Calculated properties

In the lab, Mn3N2 (I4/mmm) shows an ordered moment of 3.4 μB (for Mn, 11 K, neutron powder diffraction).
Task: estimate the r2SCAN meta-GGA result for trimanganese dinitride (space group P4/mmm, no. 123).
Answer: density of states within about 0.4 eV of the Fermi energy 0.304 states/eV per atom and highest spin moment of any atom 3.541 μB

Q: What does DFT (PBEsol) give for a (001) slab of ScHfNi (space group Pnma, no. 62) (d_slab = 11.4 Å)?
A: The calculated bandgap is 0.00 eV.